r²SCAN predicts that the (010) surface plane of Bi$_2$TiO$_5$ in Cmc2$_1$ has a surface energy per unit area of 0.67 J/m2.
r²SCAN gives ordered Ba$_{0.5}$Ca$_{0.5}$H$_2$ in P2$_1$/c a crystallographic density D$_x$ of 3.30 g/cm^3, an energy relative to the most stable decomposition products of 28 meV atom⁻¹ and an atomization energy per atom of 2.87 eV/atom.
PBEsol gives CsInF$_3$ in Fm$\bar{3}$m an E$_{form}$ of -2.49 eV/atom.
r²SCAN+rVV10, against HSE06's band edges gives Ge$_\text{As}$ in wurtzite aluminum arsenide a dopant acceptor level above the VBM of 0.26 eV and an energy separation between the deepest defect level and the nearest band edge of 0.26 eV.
r²SCAN+rVV10 gives WSi$_7$Se$_8$S$_7$F in P1 an E$_{form}$ of -0.60 eV/atom.
HSE06 predicts that Al$_{24}$ZrGe$_4$TcO$_{48}$ in P2 has a calculated energy gap of 2.91 eV.
r²SCAN+rVV10 predicts that KGaGeSe$_4$ in I$\bar{4}$ has a net spin moment of 0.00 Bohr magnetons per atom.
r²SCAN gives Li$_7$Sr$_8$Mg$_3$Ga$_8$Al$_{14}$N$_{31}$ in P1 a bulk modulus of 126 GPa.
r²SCAN+U predicts that MgZnMnO4 in P4122 has a net spin moment of 0.00 Bohr magnetons per atom.
r²SCAN gives Ta$_3$MoNi$_2$N in Fd$\bar{3}$m an E$_{form}$ of -0.61 eV/atom.
HSE06 predicts that Y$_2$Te$_2$Se in R$\bar{3}$m has a calculated energy gap of 1.21 eV.
r²SCAN+rVV10 predicts that K$_2$Sc$_6$Te$_9$ in P$\bar{3}$m1 has a volume per atom of 30.2 Å³/atom.
HSE06 predicts that ordered Ga$_{0.75}$Al$_{0.25}$N in I$\bar{4}$2m has a calculated energy gap of 3.62 eV. Experimentally, Ga0.75Al0.25N (alloy, P63mc) has a band gap of 3.95 eV (film, 106 nm, 300 K, spectroscopic ellipsometry).
PBEsol gives Sc$_4$ZrN$_5$ in I4/mmm a bulk modulus of 226 GPa.
r²SCAN+U gives cobalt orthovanadate (Co$_3$V$_2$O$_8$) in R$\bar{3}$m a crystallographic density D$_x$ of 4.71 g/cm^3 and an energy relative to the most stable decomposition products of 19 meV atom⁻¹. Experimentally, Co3V2O8 (orthorhombic stable form, Cmce) has a density of 4.69 g/cm³ (X-ray density, X-ray diffraction).
r²SCAN predicts that MoOsB$_4$ in Pmma has a modulus of rigidity of 267 GPa and an E of 629 GPa.
r²SCAN predicts that CsSc4Zr3N8 in R-3m has an E$_{form}$ of -1.86 eV/atom.
PBEsol predicts that KSc$_{21}$B$_{24}$Sb$_6$N$_6$ in P$\bar{6}$2m has a crystallographic density D$_x$ of 4.41 g/cm^3, an energy relative to the most stable decomposition products of 31 meV atom⁻¹ and a D(E$_F$) of 0.27 per eV per atom.
r²SCAN predicts that GdNi3 in R-3m has a volume per atom of 14.3 Å³/atom. Experimentally, GdNi3 (R-3m) has a volume of 14.70 Å³/atom (diffraction).
r²SCAN+rVV10 gives LiMg$_3$Be$_{12}$HPo$_8$Te$_8$ in P1 (no spin) a volume per atom of 25.5 Å³/atom.
r²SCAN+rVV10 predicts that the (100) surface plane of platinum dibismuthide (PtBi$_2$) in I4/mmm has a surface energy per unit area of 0.41 J/m2.
r²SCAN predicts that the (001) surface of Ta35MoN18 in Cm has a surface energy per unit area of 2.97 J/m2.
G0W0 with spin-orbit coupling predicts that Sr$_4$SiTeSe in Pnma has a calculated energy gap of 1.13 eV.
r²SCAN+rVV10 predicts that Sc2ZrTe4 in P21/m has a volume per atom of 27.9 Å³/atom.
r²SCAN gives Yb$_2$HfTa$_2$C$_5$ in R$\bar{3}$m a volume per atom of 12.7 Å³/atom.
HSE06 predicts that titanium dioxide (TiO$_2$) in P2$_1$/c has a calculated energy gap of 3.92 eV. Experiment gives TiO2 (phase not stated) a band gap of 3.2 eV.
r²SCAN predicts that CaMg$_7$Ni$_2$O$_{10}$ in C2/m has a net spin moment of 0.00 Bohr magnetons per atom.
r²SCAN+U predicts that Na3MoO5 in P42/ncm has a modulus of rigidity of 14 GPa and an E of 38 GPa.
r²SCAN gives Lu$_2$Si$_3$O$_3$N$_4$ in P$\bar{4}$2$_1$m an E$_{form}$ of -2.28 eV/atom.
r²SCAN+rVV10 gives Al$_7$Cr$_3$Te$_{14}$ in P3 an exfoliation energy per unit area of 18.0 meV/Å².
r²SCAN predicts that Na8GaAl4HSi6BO26F in P1 has an optical dielectric constant calculated with r2SCAN of 2.25.
PBEsol predicts that the (107) surface plane of ZrAg$_6$Al$_2$ in I4/mmm has a surface energy per unit area of 1.27 J/m2.